First-principles data

According to MACE-MPA-0 (machine-learned potential), Cs₃Ag₂I (P4/mmm, #123) (+3% uniaxial strain along [100]) has a volume of 48.5 Å³ per atom. At the HSE level, Sr₂CaB₂Se₆ (C2/m, #12) shows a volume of 26.3 Å³ per atom. According to MACE-MPA-0 (machine-learned potential), α-Sr₂VO₄ has a volume of 13.7 Å³ per atom. Experiment gives it a volume of 13.22 Å³/atom (diffraction). At the PET-OMat-S+D3(BJ) (machine-learned potential) level, SiS₂ (Pa3̄, #205) shows a volume of 15.3 Å³ per atom. Measurements on SiS2 (I-42d) find a volume of 21.34 Å³/atom (diffraction). At the MACE-MPA-0 (machine-learned potential) level, Pb3Mg2S5 (I4/mmm) shows a volume of 24.0 Å³ per atom. According to CHGNet 0.3.0 (machine-learned potential), FeCN₂ (P6₃/mmc, #194) (remark: not the ground state) has a volume of 10.5 Å³ per atom. As measured, it has a volume of 10.87 Å³/atom (293 K, diffraction). According to r²SCAN, Ru6Zn5P (Immm) has a volume of 13.2 Å³ per atom. At the SevenNet-0 (machine-learned potential) level, Cs₂TcFCl₅ (I4mm, #107) shows a volume of 31.5 Å³ per atom.